In the lab, Rh2Sb (Pnma) shows a volume of 15.89 Å³/atom (diffraction). GGA-PBEsol gives Rh₂Sb [Fm3̄m] a volume of 17.8 Å³ per atom.